## chalcostibite CuSbS2
r²SCAN+rVV10 results
remark: the highest of several in any direction
ω_LO(Γ): 348 1/cm

## cubic SrGeO3
PBE0 results
formation energy from the elements: -2.28 eV atom⁻¹

## spinel CdTm2S4
DFT (PBEsol) results
formation energy from the elements: -1.70 eV atom⁻¹

## cubic intermetallic ScAu (Pm-3m)
PBE+D3 results
volume per atom: 18.9 A^3/atom
experiment: volume = 19.14 Å³/atom (diffraction)

## InHf2C MAX phase
r²SCANh results
volume per atom: 17.6 A^3/atom

## gillespite (FeBaSi4O10)
PBE0 results
unit-cell parameter a: 7.539 Å
unit-cell parameter c: 16.287 Å
experiment: a = 7.495, c = 16.05 Å (gillespite, X-ray diffraction)

## Co2MnSn (Fm-3m)
PBE0 results
remark: in its own antiferromagnetic order
magnetic moment: 0.00 μB/atom
experiment: saturation moment per atom = 1.27 μB (saturation magnetisation)

## orthorhombic cesium mercury tin sulfide (Cs2HgSn3S8) (P2_12_12_1)
MS2 results
formation energy from the elements: -0.68 eV atom⁻¹

## α-Mg2SiO4
vdW-DF2 results
volume per atom: 10.9 A^3/atom
experiment: volume = 10.34 Å³/atom (diffraction)

## NdScO3 (Pnma)
B3LYP results
K_0: 165 GPa

## zircon-type ZrSiO4
r²SCAN+D3 results
formation energy from the elements: -3.46 eV atom⁻¹
experiment: formation enthalpy = -2033.4 kJ/mol (zircon)

## cubic aluminum nitride (AlN) (F-43m)
HSE06 hybrid DFT results
highest Γ-point phonon frequency including LO-TO splitting: 917 1/cm
ω_LO(Γ): 917 1/cm
experiment: zone-centre LO phonon = 897 cm⁻¹ (zincblende)